Simulation summary

- LiTi2N3 (Cmcm, #63): r²SCAN net magnetization 0.00 μB/atom
- Ta4FeP (P4/mcc, #124): r²SCAN (remark: the magnetic order is undecided) maximum local moment m_max 1.39 μ_B, μ_0M_s 0.00 T, absolute DOS spin polarization at E_F 0.0 %, magnetic energy difference ΔE = E_other − E_FM (lowest-energy other order) -2 meV per magnetic atom
- Nb3Os (Fm-3m, #225): r²SCAN electrical resistivity of a square nanowire 8 nm wide at room temperature (r2SCAN) 21.3 μΩ cm
- Nb2B2O7(C2O4) (Cm, #8): r²SCAN ion-clamped dielectric constant 2.69
- NaPbSnH (P3m1, #156): r²SCAN density ρ 5.59 g/cc, energy above the convex hull of competing phases 102 meV atom⁻¹, atomisation energy per atom 2.42 eV/atom
- TlCuThTe3 (Cmcm, #63), gap: HSE06, wavelength: 589, thickness: 500: r²SCAN+rVV10 calculated Kane parameter E_p for the transition across the lowest direct bandgap 0.13 eV
- Rb2UTiO6 (P4mm): r²SCAN density ρ 6.31 g/cc, atomisation energy per atom 5.81 eV/atom
- Zr2WC2P (P3m1, #156): r²SCAN net magnetization 0.00 μB/atom
- CaPtO3 (Cmcm), temperature: 300: r²SCAN maximum directional lattice thermal conductivity at room temperature from the Boltzmann transport equation with r2SCAN 45.79 W m⁻¹ K⁻¹, lattice contribution to the thermal conductivity along the least conducting axis at room temperature, calculated by solving the BTE with the r²SCAN functional 12.12 W m⁻¹ K⁻¹, κ_L anisotropy (max/min) at room temperature from the r²SCAN phonon BTE 3.78, lattice contribution to the thermal conductivity at room temperature (directional average, single isotope per element, r2SCAN + BTE) 26.98 W m⁻¹ K⁻¹, mean relative phonon linewidth at room temperature (BTE, r2SCAN) 0.7 %, off-diagonal share of the lattice thermal conductivity at room temperature from r2SCAN Boltzmann transport 1 %
- ThCo2Be2 (I4/mmm, #139): GGA-PBEsol E_f -0.26 eV/atom
- AlNbN2 (P6_3/mmc, #194): r²SCAN net magnetization 0.00 μB/atom
- Li2BaPt3P3 (P-6m2, #187), wavelength: 532, thickness: 10: GGA-PBEsol lowest principal plasma energy 3.88 eV, median-to-maximum ratio of the plasma frequencies along the three principal axes 1, 532 nm reflectivity 48 %, plasmonic quality factor −ε_1/ε_2 at 532 nm 0.20, L* value 78, a* 5
- NaGe (Cmcm, #63): r²SCAN density ρ 3.22 g/cc, energy above the convex hull of competing phases 43 meV atom⁻¹, atomisation energy per atom 2.65 eV/atom, Fermi-level density of states 0.26 per eV per atom [experiment: NaGe (monoclinic, P21/c): density 3.09 g/cm³]
- Dion–Jacobson RbCa2Ta3O10: r²SCAN smallest splitting between the lowest and next conduction bands near the conduction band minimum 0.24 eV, smallest separation ΔE_min to the next band for near-edge hole states 0.00 eV, energy of the lowest opposite-spin conduction state above the conduction band minimum 0.00 eV, energy separation between the VBM and the opposite-spin valence band edge 0.00 eV
- KNb4O6 (P4/mmm, #123): linear response in r²SCAN r2SCAN electron-phonon coupling strength 0.60
- K2NaB3O6 (C2/c, #15): r²SCAN ε_s 5.7
- RhAgH2 (R-3m, #166): r²SCAN electron-phonon resistivity at 300 K 7.7 μΩ cm
- PbSeO4 (Pmn2_1, #31): r²SCAN calculated E_gap 3.96 eV [experiment: PbSeO4 (P21/c): band gap 4.3 eV (powder, diffuse reflectance)]
- ZrVSb (I4/mmm, #139): r²SCAN, from the optical spectrum free-carrier plasma energy 2.55 eV
- BaTl4 (C2/m): r²SCAN solar absorptance of a flat surface 33 %, plasmonic quality factor −ε_1/ε_2 at 555 nm 0.40, 555 nm reflectivity 65 %, T_vis (daylight, 10 nm thick film) 19 %, reflectivity difference ΔR between polarisations at λ = 555 nm 6 points
- SrGeF (R-3m, #166): r²SCAN calculated smallest valence-to-conduction band separation at the same k-point 1.07 eV
- alpha-As2Te3: r²SCAN+rVV10 with independent particles and r²SCAN+rVV10's gap ε_∞ (IPA) 32.92, polarization anisotropy of the absorption onset 0.21 eV
- Li2IrF (R-3m, #166): r²SCAN density ρ 8.88 g/cc, Fermi-level density of states 0.27 per eV per atom
- CsBaAu4 (P6/mmm, #191): r²SCAN electron-phonon resistivity at 300 K 22.5 μΩ cm